Cs2GeP2 (space group Ibam) (ε_biax = -2.4% in the (100) plane) was studied in PBEsol, where its mean atomic volume equals 32.2 A^3/atom.
ordered Sn0.25Si0.75O2 (space group Cmmm) was studied in PBEsol, where its mean atomic volume equals 8.9 A^3/atom.
Within PBEsol, Cu4YMg (space group F-43m) is found to have a mean atomic volume of 15.0 A^3/atom.
RhIr6Ti (space group Fm-3m) was studied in PBEsol, where its mean atomic volume equals 14.0 A^3/atom.
Rh2IrMg6 (space group P-3m1) was studied in PET-OMAD-S (machine-learned potential), where its mean atomic volume equals 16.5 A^3/atom.
Within PBEsol, Ca2MgNBi (space group P4/mmm) is found to have a mean atomic volume of 20.8 A^3/atom.
NiMn5 (space group P-62m) was studied in MACE-MPA-0 (machine-learned potential), where its mean atomic volume equals 11.1 A^3/atom.
SnLu3C (space group Pm-3m) was studied in PET-OMat-S (machine-learned potential), where its mean atomic volume equals 21.5 A^3/atom.
Pt2Nb (space group Immm) was studied in r2SCAN, where its mean atomic volume equals 15.8 A^3/atom. Experiment gives it a volume of 15.60 Å³/atom (diffraction).
Within PBEsol, ordered Pt5Si0.5Ge0.5 (space group P-1) is found to have a mean atomic volume of 15.0 A^3/atom.
Within WC, AlGa2Hf (space group I4/mmm) is found to have a mean atomic volume of 16.8 A^3/atom.
Al2AuAg3La2Mg2 (space group C2) was studied in HSE06, where its mean atomic volume equals 22.7 A^3/atom.
Zr3Ta2HfN6 (space group P-6m2) was studied in OFR2, where its mean atomic volume equals 11.3 A^3/atom.
Ga2PN (space group P4/mmm) (ε_biax = +1.2% in the (001) plane) was studied in OFR2, where its mean atomic volume equals 13.5 A^3/atom.
Within WC, ZnHgTe2 (space group P3m1) is found to have a mean atomic volume of 31.9 A^3/atom.
MoTiS2Te2 (space group P-6m2) was studied in optB88-vdW, where its mean atomic volume equals 22.3 A^3/atom.
MgZn4S4Se (space group R3m) was studied in PBEsol, where its mean atomic volume equals 20.5 A^3/atom.
Within PBEsol+D3(BJ), BSeF (space group Amm2) is found to have a mean atomic volume of 18.6 A^3/atom.
Al3IrTa2 (space group P6_3/mmc) was studied in HSEsol+SOC, where its mean atomic volume equals 14.9 A^3/atom.
Within HSE06, niobium diphosphide (space group C2/m) (uniaxial strain ∥ [010]: +1.2%) is found to have a mean atomic volume of 15.9 A^3/atom.
InAuHf (space group F-43m) was studied in PBEsol, where its mean atomic volume equals 21.8 A^3/atom.
Within PBEsol, NiPtSn2 (space group P-3m1) is found to have a mean atomic volume of 18.4 A^3/atom.
Within vdW-DF3-opt2, Mo3Nb2Ta (space group P4/mmm) is found to have a mean atomic volume of 16.5 A^3/atom.
InCa3O (space group Pm-3m) was studied in LAK, where its mean atomic volume equals 23.7 A^3/atom.